First-principles data

ZrIrCuAl [No. 216]
functional: GGA-PBEsol
frequency of the lowest Γ-point optical mode (negative values denote imaginary frequencies): 92.79 cm⁻¹

CeIrSi3 [No. 107], constrained to the LuIrSi3 lattice
functional: r2SCAN meta-GGA
remark: without LO-TO splitting
highest optical phonon frequency at Γ: 434 cm⁻¹

ordered Cd1.5Zn0.5In [No. 123]
functional: PET-OMat-S (machine-learned potential)
remark: doubtful: it relaxed to a cell whose proportions differ from the given one's by over 8%
shear modulus (VRH average): 2.48 GPa
Hill Young's modulus E_H: 7.28 GPa
C11: 38.87 GPa
C12: 36.23 GPa
C13: 33.81 GPa
C33: 42.87 GPa

CoNiCuAl2 [P3m1], +1.5% shear strain between [0001] and [1-100]
functional: EAM (force field)
remark: without LO-TO splitting
highest optical phonon frequency at Γ: 331 cm⁻¹

ordered LiTe0.5S1.5 [No. 9]
functional: GGA-PBEsol
density: 3.459 g/cm3
mean NN distance: 2.469 Å
lattice parameter a: 6.452 Å
b lattice parameter: 11.27 Å
unit-cell parameter c: 6.679 Å
angle between the a and c axes of the conventional cell: 110.0 deg

Hg4BeS4Te [No. 44]
functional: BEEF-vdW
electronic DOS in a window of about ±0.2 eV centered on the Fermi energy: 0.102 states/eV per atom

CaZrPd2 [No. 123]
functional: HSE06 hybrid DFT
formation energy from the elements: -0.79 eV per atom

VPd2Zn [No. 123], constrained to the VNi2Zn lattice
functional: r²SCAN-L
calculated E_gap: 0.00 eV

BaAlSn [No. 187]
functional: GGA-PBEsol
remark: without LO-TO splitting
highest optical phonon frequency at Γ: 308 cm⁻¹

ordered CuIn0.5Al0.5Se0.5S1.5 [No. 1]
functional: GGA-PBEsol
average electron effective mass: 0.12 mₑ

TiSn2Se6 [No. 12]
functional: rVV10
remark: without LO-TO splitting
highest optical phonon frequency at Γ: 243 cm⁻¹

ordered CsLiSe0.5Te0.5 [No. 99]
functional: GGA-PBEsol
frequency of the lowest Γ-point optical mode (negative values denote imaginary frequencies): 50.21 cm⁻¹
⟨ε_∞⟩: 4.763
long-wavelength index of refraction (isotropic average): 2.182
optical anisotropy Δn (n_e − n_o): -0.092

Na2ZnSnSeS3 [No. 8]
functional: GGA-PBEsol
volume: 25.4 Å^3/atom

HfRu2P2 [No. 139]
functional: DFT-LDA
formation energy from the elements: -0.87 eV per atom

IrPb [No. 63]
functional: rev-vdW-DF2
volume: 22.1 Å^3/atom
experiment: IrPb (P63/mmc): volume = 19.21 Å³/atom (diffraction)

TiPdIrAu [I-4m2]
functional: r2SCAN meta-GGA
remark: without LO-TO splitting
highest optical phonon frequency at Γ: 216 cm⁻¹

PbGe2 [I41/amd]
functional: r2SCAN meta-GGA
remark: metallic, and in good metals electrons carry most of the heat; the lattice part leaves out scattering by electrons, so may be too high
frequency of the lowest Γ-point optical mode (negative values denote imaginary frequencies): 36.45 cm⁻¹
direction-averaged lattice contribution to the thermal conductivity at 300 K: 11.75 W m⁻¹ K⁻¹
κ_L perpendicular to c at 300 K: 12.85 W m⁻¹ K⁻¹
average lattice thermal conductivity of the isotopically pure crystal at 300 K: 12.07 W m⁻¹ K⁻¹

NbNi2In [No. 123]
functional: GGA-PBEsol
formation energy from the elements: -0.15 eV per atom

BeZnI4 [I222]
functional: SevenNet-l3i5+D3(BJ) (machine-learned potential)
bulk modulus K: 9 GPa

NbRh2Al3 [No. 123], +2% isotropic strain within the (001) plane
functional: PET-OMat-S (machine-learned potential)
frequency of the lowest Γ-point optical mode (negative values denote imaginary frequencies): 102.8 cm⁻¹

NaAuZn2Sn [I4mm]
functional: HSE06 hybrid DFT
electronic DOS in a window of about ±0.2 eV centered on the Fermi energy: 0.386 states/eV per atom

ordered Ga0.75Al0.25As0.5Sb0.5 [No. 156]
functional: r2SCAN meta-GGA
formation energy from the elements: -0.34 eV per atom

Cd6S3SeTe2 [No. 156]
functional: HSE06 hybrid DFT
calculated E_g^dir: 0.729 eV
directional harmonic mean hole mass ⟨1/m_h*⟩⁻¹: 0.315 mₑ

Y2GaSi2 [No. 127]
functional: PET-OMat-S (machine-learned potential)
C44: 69.87 GPa
Poisson's ratio (Hill): 0.273
polycrystalline longitudinal sound velocity: 5.345 km s⁻¹
polycrystalline transverse sound velocity: 2.986 km s⁻¹
θ_D^el: 361.3 K